Simulation summary

NbIr3 (P63/mmc) / DFT (PBEsol) / volume 14.6 Å³/atom; vs lab value: NbIr3 (Pm-3m): volume = 14.72 Å³/atom (diffraction)
Nb2Mn3Rh (P63/mmc), neutral Nb-on-Rh antisite, 36-atom cell / DFT (r2SCAN) / mean outward shift of the defect site's first shell of neighbours 0.040 Å / largest shift of a host atom 0.044 Å